When a two-dimensional crystal of ordered GaSe0.5S0.5 (R3m, rhombohedral) (layer count 1) is calculated with PBE0@PBE (remark: doubtful), the E_vac − E_CBM is 2.97 eV.
We ran PBE+D3 on Cu(111) (t_film = 12.6 Å) and found that its computed band gap is 0.00 eV. In experiments on bulk Cu (Fm-3m), the band gap is 0 eV (a metal, no gap).
We ran HSE06 on VPtSe2Te2 (Pm) and found that its maximum spin magnetic moment on a single atom is 1.444 Bohr magnetons.
When Ge_In in ordered In0.5Ga0.5P0.5As0.5 (R3m, rhombohedral) (sublattice concentration 1/7) is calculated with LDA (remark: doubtful), the total spin magnetic moment of the cell is 0.000 Bohr magnetons and the maximum spin magnetic moment on a single atom is 0.000 Bohr magnetons.